Within DFT (r2SCAN), Ba2Fe2O9PbSr (space group #164) (remark: doubtful: the cell and its end members may not have kept one structure) is found to have a ΔH_mix relative to Ba3Fe2PbO9 (P-3m1) and Sr3Fe2PbO9 (P-3m1) of -1.658 meV/atom. The (11-20) surface of SrLaCu2Sb2 (space group P-3m1) (8.8 Å film) was studied in N12-SX, where its work function Φ equals 3.0 eV. A Si-on-Sb substitution (SiSb) in Sb2Se5Sn2 (space group #164) (1/8 substitution) was studied in hybrid DFT (HSE06), where its calculated maximum bandgap in the neighbourhood of the Fermi energy equals 0.241 eV and its calculated energy gap between occupied and unoccupied states equals 0.000 eV. Within HSE12s, LuRhSn (space group #189) is found to have a D(E) averaged from about 0.2 eV below to about 0.2 eV above E_F of 0.470 states/eV per atom. Within DFT (r2SCAN), C4Nb3Y2 (space group #12) is found to have a mean interatomic distance between yttrium and its 4 nearest neighbouring atoms of 2.453 Å. A Se-on-Cl substitution (SeCl) in NaCl (table salt) (space group #71) (doped at 1 in 16, biaxially strained by +0.75% in the (110) plane) was studied in PBE0@PBE, where its calculated maximum bandgap in the neighbourhood of the Fermi energy equals 3.270 eV, its calculated energy gap between occupied and unoccupied states equals 2.306 eV, its total spin moment m_s of the cell equals 1 μB and its maximum atom-resolved spin moment equals 0.345 μB. Measurements on undoped NaCl (Fm-3m) find a band gap of 9.0 eV. Within DFT-PBEsol, a vanadium-on-W substitution (site 1 of 2) in Ca3WO6 (tricalcium tungstate) (space group #148) (1/4 substitution) is found to have a ΔE_sub of 2.6 eV. Within hybrid DFT (HSE06), the neutral Ga self-interstitial (Ga_{i}) in CGa6Hf10 (space group #162) (34-atom supercell, referenced to the pure elements) (remark: doubtful: it includes the strain energy of another functional's geometry) is found to have a formation energy of 1.0 eV. The (110) surface plane of AlAu2 (space group #36) (9.6-Å-thick slab) was studied in AM05, where its calculated band-gap energy equals 0.0 eV. When bulk AlAu2 (phase not stated) is measured, the band gap is 0 eV (metallic, no gap). BPSi2 (space group #122) was studied in DFT-PBEsol (remark: doubtful: the gap is so narrow that the bands may be inverted), where its effective mass of electrons equals 0.29 m₀. Co5Cu2O2Pd (space group #139) was studied in r2SCAN-L (remark: doubtful: it includes the strain energy of another functional's geometry), where its formation enthalpy equals 0.0 eV/atom. A neutral Hg vacancy (VHg) (site 2 of 3) in HgTe2Zn (space group #1) (24-atom supercell, referenced to the pure elements) was studied in r2SCAN+SOC (remark: doubtful: it includes the strain energy of another functional's geometry), where its formation energy equals 1.4 eV. Within hybrid DFT (HSE06), a (100) film of YAuCuSi2 (about 10 Å thick, with Pd for the outermost Au) is found to have a calculated band-gap energy of 0.0 eV. The (010) surface plane of FrI3Zn (space group #36) (14.7-Å-thick slab) was studied in DFT (r2SCAN), where its VBM depth below vacuum equals 6.2 eV. TiZn6Zr5 (space group #65) was studied in HSE12, where its calculated band-gap energy equals 0.0 eV. Cs2O4RbTc (space group #121) was studied in SG4 (remark: doubtful), where its hole eff. mass (directional harmonic avg.) equals 5.240 m₀. The (110) surface plane of AgBaS2ScSe (space group #63) (3.8-Å-thick slab) was studied in r2SCAN+rVV10, where its VBM depth below vacuum equals 4.6 eV. The (110) surface plane of GePb4Te5 (space group #79) (7.1-Å-thick slab) was studied in rev-vdW-DF2 (remark: doubtful: it includes the strain energy of another functional's geometry), where its γ_surf equals 0.4 J m-2. Within SevenNet-l3i5 (machine-learned potential), the (100) surface plane of Cl4Cs2F2Ge (space group #139) (10.5-Å-thick slab) is found to have a γ_surf of 0.1 J m-2. Within r2SCANh, Al7GeIn4P12 (space group #1) (pair in the close arrangement) is found to have a calculated maximum bandgap in the neighbourhood of the Fermi energy of 1.223 eV and a calculated energy gap between occupied and unoccupied states of 0.800 eV. Within vdW-DF-cx, CaPt8Y3 (space group #156) is found to have a D(E) averaged from about 0.4 eV below to about 0.4 eV above E_F of 0.616 states/eV per atom. Within DFT-PBEsol, a neutral Ta-on-Co antisite (TaCo) in CoRuTaZn (space group #216) (32-atom supercell, referenced to the pure elements) is found to have a formation energy of 2.0 eV. A Hg-on-Ga substitution (HgGa) in GaIr6Ru (space group #123) (1/4 substitution) was studied in r2SCAN+SOC, where its D(E) averaged from about 0.4 eV below to about 0.4 eV above E_F equals 0.726 states/eV per atom. Within DFT (r2SCAN), Al2CIn (space group #194) is found to have a formation enthalpy of -0.1 eV/atom. Within DFT (r2SCAN), N7Ti2Zr5 (space group #139) is found to have a D(E) averaged from about 0.4 eV below to about 0.4 eV above E_F of 0.386 states/eV per atom. CoPtSi2 (space group #4) was studied in MACE-MPA-0 (machine-learned potential), where its incompressibility equals 207 GPa. Within SevenNet-l3i5 (machine-learned potential), a Lu-on-Sc substitution (LuSc) (site 2 of 2) in In3N8Sc4Y (space group #10) (1/12 substitution) is found to have a ΔE_sub of -0.1 eV. Within DFT (r2SCAN), a neutral Ag-on-Mg antisite in MgAgZn2Se4 (space group I-42m) (32-atom cell) is found to have a mean outward NN displacement Δr around the defect of 0.020 Å and a maximum host-atom displacement Δr_max of 0.071 Å. Ca3Zn11 (space group #71) was studied in SevenNet-0 (machine-learned potential), where its formation enthalpy equals -0.3 eV/atom. Within hybrid DFT (HSE06), the (11-20) surface of InGa2B2Sb5 (space group R3m) (4.1 Å film) is found to have a calculated band-gap energy of 1.6 eV. A Ge-on-Al substitution (GeAl) (site 2 of 3) in Al6Ga2Sr (space group #123) (1/24 substitution) was studied in MS0, where its D(E) averaged from about 0.4 eV below to about 0.4 eV above E_F equals 0.420 states/eV per atom. Within DFT-PBEsol, a neutral F vacancy (VF) in AgFNiO4S (space group #2) (32-atom supercell) (remark: doubtful) is found to have a maximum atom-resolved spin moment of 1.585 μB.